crystal & symmetry & system & expt. & method & remark & result \\
\hline
(10$\bar{1}$0)-oriented CoZn surface & P6/mmm, No. 191 & 11.3 Å film & - & PET-OMat-S (machine-learned potential) & - & surface energy 1.25 J/m2 \\
AlSc$_{2}$ & P6$_{3}$/mmc, No. 194 & - & - & PET-OMat-S (machine-learned potential) & - & volume 21.3 Å³/atom \\
Al13Os4 & C2/m & Ga substituting for Al (site 7 of 7), 7.69% Ga & - & DFT (r2SCAN) & - & density of states within about 0.4 eV of the Fermi level 0.227 states/eV per atom \\
Pb2ZrTiO6 & I4mm & - & PbZr0.5Ti0.5O3 (alloy, P4mm): refractive index = 2.54 (film, ellipsometry at 633 nm); PbZr0.5Ti0.5O3 (perovskite, P4mm): electronic permittivity = 5.64 (film, spectroscopic ellipsometry) & DFT-PBEsol & - & mean electronic relative permittivity 6.531; long-wavelength refractive index (mean over directions) 2.556; birefringence (extraordinary less ordinary index) -0.075 \\
ordered Sn$_{0.25}$Ge$_{0.75}$S$_{0.25}$Se$_{0.75}$ & Pm, No. 6 & substitutional Br impurity at the Se site (next to 2 Ge and 1 Sn), 1 in 12 & - & DFT-PBE & doubtful: it includes the strain energy of another functional's geometry & substitution energy 0.36 eV \\
MgZnSn2O6 & R3 & neutral Sn-on-Zn antisite, 40-atom cell & - & DFT-PBEsol & - & largest shift of a host atom 0.240 Å \\
Al$_{2}$NiPt & I4/mmm, No. 139 & - & - & DFT-PBEsol & - & lowest optical phonon at the zone centre (negative if imaginary) 83.80 cm⁻¹ \\
tetragonal BeCdSn2P4 (100) & I-4, #82 & film thickness 14.2 Å & - & r²SCAN+rVV10 & - & electron affinity 4.73 eV \\